Q: What does PBEsol give for FH₃Na₄ in P4/mmm (+1.5% [110]/[001] shear strain)?
A: The mean distance to the nearest neighbour is 2.349 Å, the shortest distance from H to its first shell of neighbours is 2.350 Å and the longest distance from H to its first shell of neighbours is 2.407 Å.

Task: estimate the optB88-vdW result for C₃GeSi₃Sn in R3m.
Answer: density of states within about 0.2 eV of the Fermi level 0.130 states/eV per atom

Q: What does r2SCAN give for BiIn₂P in R3m (fixed In₂PSb cell)?
A: The mean distance to the nearest neighbour is 2.619 Å and the mean distance from the Bi site to its 4 nearest neighbours is 2.812 Å.

Q: What does PBE+D3(BJ) give for Cl₈ScTa in P2?
A: The density is 3.221 g/cm³, the mean distance to the nearest neighbour is 2.342 Å, the lattice constant a is 6.114 Å, the lattice constant b is 7.251 Å, the lattice constant c is 6.212 Å and the β of the conventional cell is 107.5 °.

Q: What does PBEsol give for CaFeSi2O6 in C2/c (+2% biaxial strain in the (100) plane, other dimensions held)?
A: The mean distance to the nearest neighbour is 1.747 Å, the shortest distance from O to its first shell of neighbours is 1.606 Å and the longest distance from O to its first shell of neighbours is 1.699 Å.

Task: estimate the PBEsol result for PbSeTeZn in P3m1.
Answer: theoretical smallest direct gap 0.963 eV

Q: What does BLYP give for an isolated sheet of TaTe₂?
A: The work function is 4.16 eV.

Q: What does PBE give for In2V2O3S3 in C2 (+1.6% biaxial strain in the (001) plane)?
A: The longest distance from O to its first shell of neighbours is 2.148 Å and the strain normal to the (001) plane is -1.310 %.

Q: What does PBE give for Ni2GeO4 in Fd-3m?
A: The mean electron effective mass is 0.81 electron masses.

Q: What does MACE-MPA-0 (machine-learned potential) give for GeO₆Pb₂Ru in I4/m?
A: The volume is 12.4 Å³ per atom.

Q: What does PET-OMAD-S (machine-learned potential) give for R8 Ge in R-3?
A: The shear modulus (Hill average) is 36.78 GPa, the Young's modulus (Hill average) is 91.19 GPa and the energy relative to the P63/mmc structure is 106.7 meV/atom.
When Ge (Fd-3m) is measured, the shear modulus is 54.8 GPa and the Young's modulus is 133 GPa (single crystal, 298 K, whisker, along its axis).

Task: estimate the MACE-MPA-0 (machine-learned potential) result for AgCd₄GaO₆ in P2/m.
Answer: shear modulus (Hill average) 23.28 GPa, Young's modulus (Hill average) 64.50 GPa, Poisson's ratio (Hill average) 0.385, longitudinal speed of sound in a polycrystal 4.041 km/s, transverse speed of sound in a polycrystal 1.747 km/s and elastic Debye temperature 249.1 K

Q: What does PBE give for monoclinic HfO₂ (+5.4% [100]/[010] shear strain)?
A: The mean distance to the nearest neighbour is 2.072 Å, the shortest distance from Hf to its first shell of neighbours is 2.008 Å and the longest distance from Hf to its first shell of neighbours is 2.318 Å.

Task: estimate the MACE-MPA-0 (machine-learned potential) result for NiPd₂PtSi₄ in Pm (under uniaxial strain of +2.25% in the [010] direction).
Answer: energy relative to the unstrained cell 1.693 meV/atom and uniaxial stress, positive in tension 1.681 GPa

Task: estimate the PBE0@PBE result for rock-salt HRb.
Answer: theoretical smallest direct gap 4.564 eV
In the lab, it shows an optical gap of 4.91 eV (at an unstated temperature, by optical transmission).

Q: What does LDA give for S₄SnTi in I-4?
A: The lowest optical phonon at the zone centre (negative if imaginary) is 74.48 cm⁻¹.

Q: What does WC give for Fe₂Ni in P-3m1?
A: The theoretical band gap is 0.00 eV.

Q: What does MACE-MPA-0 (machine-learned potential) give for NaNbSe₂ in P6₃/mmc (under biaxial strain of +1.2% in the (0001) plane) (remark: without LO-TO splitting)?
A: The highest zone-center phonon frequency is 269 cm⁻¹.

Q: What does PBEsol give for AlCoPtNi in Pmmm (-2% uniaxial strain along [001])?
A: The volume is 12.2 Å³ per atom.

Q: What does vdW-DF-C09 give for BiKO₆Ru₂ in Imm2 (under uniaxial strain of -4.5% in the [001] direction)?
A: The net magnetic moment is 0.32 μB per atom.

Q: What does SevenNet-0 (machine-learned potential) give for wurtzite BeS?
A: The bulk modulus is 96 GPa.
When BeS (F-43m) is measured, the bulk modulus is 105 GPa.

Task: estimate the PBE+D3(BJ) result for rhombohedral Bi2Se3 in R-3m (remark: doubtful: the gap is so narrow that the bands may be crossed or inverted).
Answer: theoretical band gap 0.12 eV
Experimentally, it has a band gap of 0.27 eV (tetradymite, 298 K).

Q: What does PBE give for BaO₂Pb in P4/mmm?
A: The theoretical band gap is 0.76 eV.

Task: estimate the r2SCAN result for ClNZr₂ in P-6m2 (remark: doubtful: it includes the strain energy of another functional's geometry).
Answer: formation energy -1.27 eV per atom

Q: What does MACE-MPA-0+D3(BJ) (machine-learned potential) give for Ga₂InO₆Sc in R3 (remark: without LO-TO splitting)?
A: The highest zone-center phonon frequency is 631 cm⁻¹.

Task: estimate the PBEsol result for PbSi₃ in R3m.
Answer: theoretical band gap 0.00 eV

Q: What does PBE give for α-MoNa₂O₄ (under biaxial strain of +1.5% in the (111) plane) (remark: without LO-TO splitting)?
A: The highest zone-center phonon frequency is 864 cm⁻¹.
As measured, unstrained MoNa2O4 (cubic spinel, Fd-3m) has a highest zone-centre phonon of 888 cm⁻¹ (powder, 300 K, Raman spectroscopy).

Task: estimate the PBEsol result for O₄SiTi in Cmmm ((001) biaxial strain, ε_∥ = +1.5%, ε_⊥ = 0).
Answer: lowest optical phonon at the zone centre (negative if imaginary) -55.72 cm⁻¹

Task: estimate the PBEsol result for an isolated sheet of BiSbSe₃ (remark: without LO-TO splitting).
Answer: highest zone-center phonon frequency 201 cm⁻¹

Task: estimate the PBE result for GeNiRe in F-43m.
Answer: net magnetic moment 0.43 μB per atom

Q: What does PET-OMat-S (machine-learned potential) give for SSe₂Sn₆Te₃ in C2/m?
A: The bulk modulus is 45 GPa.

Q: What does LDA give for HgMgSe₂ in Pm (under biaxial strain of +1% in the (001) plane)?
A: The theoretical band gap is 0.48 eV.